RPBE gives LaMnSi2 [Cmcm, orthorhombic] ((100)-plane biaxial strain: +3.6%, cell clamped out of plane) a net magnetic moment μ of 0.5 Bohr magnetons per atom. When unstrained LaMnSi2 (Cmcm) is measured, the saturation moment per atom is 0.45 μB (powder, 4.2 K, magnetisation extrapolated to infinite field).
PBEsol gives Ru3Ir2Co [P-3m1] a net magnetic moment μ of 0.2 Bohr magnetons per atom.
LAK predicts that CoAg [R-3m] (at 12 GPa) has a net magnetic moment μ of 0.9 Bohr magnetons per atom.
PBEsol predicts that K2MnCoF6 [P4/mmm, tetragonal] (remark: not the ground state) has a net magnetic moment μ of 0.8 Bohr magnetons per atom.
PBEsol predicts that IrAg3N [Pm-3m, cubic] (remark: doubtful) has a net magnetic moment μ of 0.0 Bohr magnetons per atom.
PBE gives La6Co6As17 [I-43m, cubic] a net magnetic moment μ of 0.0 Bohr magnetons per atom.
LAK gives neodymium ferrite [Pm-3m, cubic] (under 5 GPa pressure) (remark: not the ground state) a net magnetic moment μ of 1.5 Bohr magnetons per atom.
r²SCAN gives zinc chromite [Fd-3m, cubic] (biaxially strained by -2.4% in the (001) plane) (remark: not the ground state) a net magnetic moment μ of 0.9 Bohr magnetons per atom.